| Crystal | Symmetry | Method | Remark | E_form [eV/atom] | experimental value |
|---|---|---|---|---|---|
| Cr₃Ga | Pm3̄n, No. 223 | rSCAN | doubtful: it includes the strain energy of another functional's geometry | 0.14 | formation enthalpy -47.1 kJ/mol (give or take 0.019, by high-temperature direct synthesis calorimetry) |
| PbZn₄SSe₄ | I4̄m2, No. 119 | PET-OMat-S (machine-learned potential) | - | -0.62 | - |
| CrSi | P212121 | MACE-MPA-0 (machine-learned potential) | - | -0.31 | CrSi (P213): formation enthalpy -12.7 kcal/mol (298 K) |
| ScFeSb | P6₃mc, No. 186 | DFT-PBEsol | - | -0.49 | - |